DFT results

At the r2SCAN meta-GGA level, RbVF6 (R-3m, no. 166) shows a volume of 15.5 Å³/atom.
At the optB86b-vdW level, ThCr2Si2-type BaNi2As2 shows a volume of 19.8 Å³/atom.
At the r2SCAN meta-GGA level, Sr2Mg2CdAgSn4 (C222, no. 21) shows a volume of 27.3 Å³/atom.
According to DFT-LDA, barium oxide (BaO) (F-43m, no. 216) has a volume of 24.3 Å³/atom.
According to HSE06 hybrid DFT, Cd2Mg2SSe3 (P3m1, no. 156) has a volume of 26.8 Å³/atom.
According to MS-B86bl, Zr2P2TeSe (Imm2, no. 44) has a volume of 20.4 Å³/atom.
According to HSE06+D3(BJ), ScSBr (C2/m, no. 12) has a volume of 26.7 Å³/atom.
At the DFT (PBEsol) level, Nd2AuZnSi2 (P-6m2, no. 187) (P = 2 GPa) shows a volume of 20.6 Å³/atom.
At the LAK level, lithium peroxide (LiO) (P-62m, no. 189) shows a volume of 8.1 Å³/atom. In experiments on LiO (P63/mmc), the volume is 8.37 Å³/atom (diffraction).
According to r2SCAN meta-GGA, Al2Ga2GeSb2Te (C2, no. 5) has a volume of 28.0 Å³/atom.
At the r2SCAN meta-GGA level, Zr3CuAu2Ga3Sn3 (P-1) (-2% biaxial strain in the (010) plane) shows a volume of 18.5 Å³/atom.
According to PET-OMat-S (machine-learned potential), Cs4BaSr3Bi4 (I-42m, no. 121) (biaxially strained by -0.8% in the (001) plane) has a volume of 52.5 Å³/atom.
At the r2SCAN meta-GGA level, In4AlP2As3 (R3m, no. 160) shows a volume of 26.2 Å³/atom.
According to DFT-LDA, Ti4AlN2S (P-6m2, no. 187) has a volume of 12.1 Å³/atom.
According to r2SCAN meta-GGA, NaCl2 (I4/mmm) has a volume of 27.3 Å³/atom.
According to r2SCAN meta-GGA, AgBSeS (Cc, no. 9) has a volume of 21.2 Å³/atom.
At the DFT (PBEsol) level, In3P2As (C222) shows a volume of 26.3 Å³/atom.
At the r2SCAN+rVV10 level, CdNiSnSe4 (I-4, no. 82) (remark: not the ground state) shows a volume of 25.9 Å³/atom.
According to HSE06 hybrid DFT, Mg2Sb2O7 (C2/m, no. 12) has a volume of 13.7 Å³/atom.
At the r2SCAN meta-GGA level, Cd4HgSSe4 (R3m, no. 160) (biaxially strained by -0.8% in the (0001) plane) shows a volume of 28.0 Å³/atom.
According to TM, TaGa2Al (I4/mmm) has a volume of 15.3 Å³/atom.
According to r2SCAN meta-GGA, ScAl3C3 (P63/mmc) has a volume of 11.6 Å³/atom. Experiment gives it a volume of 11.68 Å³/atom (diffraction).
At the DFT (PBEsol) level, SnSi5 (I-4m2, no. 119) (under uniaxial strain of +3% in the [001] direction) shows a volume of 22.4 Å³/atom.
According to HSE06+D3(BJ), Ti3Sn2S5Se5 (P3m1, no. 156) (P = 2 GPa) has a volume of 20.0 Å³/atom.
At the r2SCAN+rVV10 level, Lu2OSeF2 (R-3m) shows a volume of 14.6 Å³/atom.
According to PET-OMAD-S (machine-learned potential), ZrNi5 (Cmmm, no. 65) (under uniaxial strain of -0.8% in the [010] direction) has a volume of 11.8 Å³/atom.
According to HSE06+D3, sulphur dioxide (SO2) (P21, no. 4) (P = 1.5 GPa) has a volume of 16.7 Å³/atom. Experimentally, SO2 (Aea2) at ambient pressure has a volume of 18.45 Å³/atom (143 K, diffraction).
At the Stillinger-Weber (force field) level, Zn3S2Se (Cmc21, no. 36) shows a volume of 21.0 Å³/atom.
At the r2SCAN meta-GGA level, RbTaF3 (Pm-3m) (-0.75% biaxial strain in the (001) plane) shows a volume of 15.9 Å³/atom.
According to PET-OMat-S (machine-learned potential), La3Zn2Ga (Cmmm, no. 65) has a volume of 26.7 Å³/atom.
According to HSE06 hybrid DFT, ScCuSi (P63/mmc) (-0.8% biaxial strain in the (0001) plane) has a volume of 15.9 Å³/atom.
According to HISS, Sn2BiSbSe5 (Cm, no. 8) has a volume of 29.7 Å³/atom.